Computed values

Cd3ZnS2Se2 in Pm, -1.5% uniaxial strain along [010] | DFT (PBE) | lattice parameter a 6.927 angstrom | lattice parameter b 4.121 angstrom | unit cell dimension c 7.328 angstrom | theoretical density 4.960 g/cc | mean distance to the closest neighbouring atom 2.511 angstrom | minimum first-shell coordination distance d_min of Se 2.497 angstrom
SiO2 in P2_13, #198 | DFT (PBEsol) | lattice parameter a 7.175 angstrom | theoretical density 2.161 g/cc | mean distance to the closest neighbouring atom 1.615 angstrom | minimum first-shell coordination distance d_min of O 1.609 angstrom | first-shell O bond distance (max.) 1.621 angstrom; vs measured: a = 7.12 Å (high-cristobalite, high-temperature form); SiO2 (amorphous, fused quartz fiber): density = 2.2 g/cm³
cubic SrTiO3, +3% uniaxial strain along [111] | DFT (PBE) | lattice parameter a 3.964 angstrom | theoretical density 4.898 g/cc | mean distance to the closest neighbouring atom 2.139 angstrom | minimum first-shell coordination distance d_min of O 1.982 angstrom | first-shell O bond distance (max.) 1.982 angstrom | mean transverse normal strain -0.673 %; vs measured: unstrained SrTiO3 (Pm-3m): density = 5.13 g/cm³ (synthetic); unstrained SrTiO3 (perovskite, Pm-3m): a = 3.905 Å (298 K)
HfMoSeTe3 in P3m1, #156, +2% biaxial strain in the (0001) plane | rev-vdW-DF2 | lattice parameter a 3.717 angstrom | unit cell dimension c 13.50 angstrom | theoretical density 7.569 g/cc | mean distance to the closest neighbouring atom 2.758 angstrom | minimum first-shell coordination distance d_min of Hf 2.673 angstrom | first-shell Hf bond distance (max.) 2.897 angstrom
Ti2CGe MAX phase in P63/mmc, -2.25% uniaxial strain along [0001] | DFT (PBEsol) | lattice parameter a 3.074 angstrom | unit cell dimension c 12.60 angstrom | theoretical density 5.810 g/cc | mean distance to the closest neighbouring atom 2.251 angstrom | minimum first-shell coordination distance d_min of Ti 2.106 angstrom | first-shell Ti bond distance (max.) 2.106 angstrom; vs measured: unstrained Ti2CGe (MAX phase, P63/mmc): a = 3.07, c = 12.93 Å; unstrained Ti2CGe (P63/mmc): density = 5.68 g/cm³ (theoretical density from lattice parameters)
ordered Sn0.2Si0.8C in R3m, #160 | DFT (PBEsol) | lattice parameter a 3.176 angstrom | unit cell dimension c 39.13 angstrom | theoretical density 4.243 g/cc | mean distance to the closest neighbouring atom 1.898 angstrom
VNbCN in P3m1, #156, +1.5% biaxial strain in the (0001) plane | r2SCAN meta-GGA | lattice parameter a 2.983 angstrom | unit cell dimension c 5.235 angstrom | theoretical density 6.990 g/cc | mean distance to the closest neighbouring atom 2.133 angstrom | minimum first-shell coordination distance d_min of C 2.095 angstrom | first-shell C bond distance (max.) 2.194 angstrom
L12 NbIr3, at 7.5 GPa | DFT (PBEsol) | lattice parameter a 3.854 angstrom | theoretical density 19.43 g/cc | mean distance to the closest neighbouring atom 2.725 angstrom | average Ir-site bond length (12 nearest neighbors) 2.725 angstrom; vs measured: NbIr3 (L12, Pm-3m) at ambient pressure: density = 18.8 g/cm³; NbIr3 (Pm-3m) at ambient pressure: a = 3.893 Å (diffraction)
MoAg in Cmmm, #65, -3% uniaxial strain along [100] | DFT (PBEsol) | lattice parameter a 3.252 angstrom | lattice parameter b 4.129 angstrom | unit cell dimension c 4.699 angstrom | theoretical density 10.73 g/cc | mean distance to the closest neighbouring atom 2.628 angstrom | minimum first-shell coordination distance d_min of Ag 2.628 angstrom
Sc2GaAlO6 in Cm, #8, +0.75% uniaxial strain along [100] | DFT (PBEsol) | lattice parameter a 11.85 angstrom | lattice parameter b 3.052 angstrom | unit cell dimension c 6.348 angstrom | theoretical density 4.277 g/cc | mean distance to the closest neighbouring atom 1.924 angstrom | minimum first-shell coordination distance d_min of Al 1.912 angstrom
CuBiS2 in Pnma | DFT (PBE) | lattice parameter a 6.284 angstrom | lattice parameter b 3.949 angstrom | unit cell dimension c 14.43 angstrom | theoretical density 6.243 g/cc | mean distance to the closest neighbouring atom 2.386 angstrom | minimum first-shell coordination distance d_min of S 2.294 angstrom; vs measured: a = 6.141, b = 3.919, c = 14.524 Å (diffraction, on the paper's own axes), density = 6.38 g/cm³ (emplectite, 298 K, specific gravity)
antifluorite Mg2Ge in Fm-3m, #225, at 1.5 GPa | r2SCAN meta-GGA | lattice parameter a 6.299 angstrom | theoretical density 3.222 g/cc | mean distance to the closest neighbouring atom 2.728 angstrom | minimum first-shell coordination distance d_min of Mg 2.728 angstrom | first-shell Mg bond distance (max.) 2.728 angstrom | (V − V_0)/V_0 -2.545 %; vs measured: Mg2Ge (Fm-3m) at ambient pressure: a = 6.393 Å (300 K); Mg2Ge (cubic, Fm-3m) at ambient pressure: density = 3.09 g/cm³
GeZnO2 in P4mm, #99, at 6 GPa | rev-vdW-DF2 | lattice parameter a 3.728 angstrom | unit cell dimension c 3.624 angstrom | theoretical density 5.604 g/cc | mean distance to the closest neighbouring atom 2.003 angstrom
Al2NP in R3m | DFT (PBE) | lattice parameter a 3.481 angstrom | unit cell dimension c 17.48 angstrom | theoretical density 2.688 g/cc | mean distance to the closest neighbouring atom 2.040 angstrom | minimum first-shell coordination distance d_min of Al 1.911 angstrom | first-shell Al bond distance (max.) 2.077 angstrom
Ca2ZnN2 in I4/mmm | DFT (PBE) | lattice parameter a 3.595 angstrom | unit cell dimension c 12.59 angstrom | theoretical density 3.543 g/cc | mean distance to the closest neighbouring atom 2.062 angstrom | minimum first-shell coordination distance d_min of Ca 2.397 angstrom | first-shell Ca bond distance (max.) 2.552 angstrom; vs measured: a = 3.583, c = 12.658 Å (powder X-ray diffraction)
ordered SnSe1.25S0.75 in Cm, #8, -0.5% uniaxial strain along [100] | DFT (PBE) | lattice parameter a 13.21 angstrom | lattice parameter b 7.615 angstrom | unit cell dimension c 7.791 angstrom | theoretical density 5.007 g/cc | mean distance to the closest neighbouring atom 2.666 angstrom | minimum first-shell coordination distance d_min of Sn 2.613 angstrom